DFT results

FeIr2Pt (100) surface in No. 119, 5.7-Å-thick slab by DFT (r2SCAN) (remark: doubtful: it includes the strain energy of another functional's geometry) => surface energy 2.7 J/m²
LaPt2SnP in No. 129 by DFT (PBEsol) => energy of formation -1.0 eV per atom
TaMo3Se6Te2 in No. 8, neutral tellurium vacancy (V_Te) (next to 1 Mo and 2 Ta), pure-element reservoirs, 24-atom supercell by mBEEF (remark: doubtful: it includes the strain energy of another functional's geometry) => defect formation energy 1.7 eV
Ba2HgSbBi in No. 36 by SCAN+rVV10 => calculated gap between filled and empty levels 0.031 eV
Sc5SiS5 in No. 12, hafnium substitutional on scandium (Hf_Sc) (site 1 of 3), site fraction 1/20 by DFT (r2SCAN) => lattice constant a 11.74 Å, lattice constant b 5.238 Å, lattice constant c 7.423 Å, mean distance from the doped site to its 6 nearest neighbours 2.615 Å, change in volume per atom -0.404 %
TiNiGeSi in Pmn21, (100) surface, 3.8 Å film by MS1 => work function 4.5 eV
Zr4AgZn (110) surface in No. 123, 9.2-Å-thick slab by DFT (r2SCAN) => density of states within about 0.2 eV of the Fermi level 1.084 states/eV per atom
YPdAuAg in No. 119 by SevenNet-0 (machine-learned potential) (remark: doubtful: it relaxed to a cell whose proportions differ from the given one's by over 8%) => shear modulus (Hill average) 14.47 GPa, Young's modulus (Hill average) 41.14 GPa, elastic constant C11 101.1 GPa, elastic constant C12 68.87 GPa, elastic constant C13 93.92 GPa, elastic constant C33 127.6 GPa
La3Ni7Cu2 in No. 12, cobalt substitutional on nickel (Co_Ni) (6-fold site), site fraction 1/21 by DFT (r2SCAN) => density of states within about 0.4 eV of the Fermi level 0.669 states/eV per atom
Ti4TaMo3C6 in No. 1 by PET-MAD-S 1.6 (machine-learned potential) => bulk modulus 188 GPa
BeInAlSe4 in I-4 by GW (G₀W₀@r²SCAN) => calculated widest gap near the Fermi level 2.830 eV, calculated gap between filled and empty levels 2.830 eV
La2MnIr3Si4 in No. 21, arsenic substitutional on silicon (As_Si) (site 3 of 3), site fraction 1/12 by DFT (r2SCAN) => density of states within about 0.4 eV of the Fermi level 0.576 states/eV per atom, spin polarisation near the Fermi level -0.75 %, net spin moment of the cell 9.352 μB, largest spin moment on one atom 3.347 μB
Zr2Zn3 in No. 63 by DFT (LDA) (remark: doubtful: it includes the strain energy of another functional's geometry) => energy of formation -0.2 eV per atom
MgZn2SSe2 in No. 119, neutral sulfur vacancy (V_S), pure-element reservoirs, 54-atom supercell by PET-MAD-S 1.6+D3(BJ) (machine-learned potential) => defect formation energy 4.3 eV
Sc4Hf4CoIr3Cu4 in No. 215 by DFT (PBEsol) => density of states within about 0.4 eV of the Fermi level 0.706 states/eV per atom, energy of mixing from ScHfIrCu and ScHfCoCu in the F-43m structure 1.105 meV/atom
Ga3Al4N7 in No. 12, neutral aluminum vacancy (V_Al) (site 1 of 2), pure-element reservoirs, 42-atom supercell by DFT (PBEsol) (remark: doubtful) => defect formation energy 7.1 eV
Nb3WMo8 in No. 71 by MACE-MPA-0 (machine-learned potential) => volume 16 Å³ per atom
MoRu2, slab cut parallel to the (0001) plane, ~13 Å thick, outermost Ru replaced by Co by DFT (PBEsol) => work function 4.4 eV
Pd5SnTe2 in I4/mmm, sheet, 2 layers by r²SCAN+D3(BJ) => cleavage energy 0.7 J/m²
Ga13Pb2As12Sb3 in No. 8, two solute atoms near each other by DFT (PBEsol) => lattice constant a 7.267 Å, lattice constant b 12.54 Å, lattice constant c 16.95 Å, shortest distance between the two Pb atoms 4.189 Å
β-Po by DFT (LDA) (remark: doubtful) => volume 36 Å³ per atom [experimental value: volume = 36.61 Å³/atom (diffraction)]
La2Ni3Zn5 in No. 115, neutral nickel vacancy (V_Ni) (5-fold site), pure-element reservoirs, 30-atom supercell by MS-PBEl (remark: doubtful: it includes the strain energy of another functional's geometry) => defect formation energy 0.8 eV
FrAlPo2 in C2/c by DFT (r2SCAN) => energy of formation -0.8 eV per atom
MgGaAs (001) surface in No. 5, 15.0-Å-thick slab by DFT (r2SCAN) (remark: doubtful: the cell's symmetry or starting geometry may have kept it from a lower structure) => work function 3.3 eV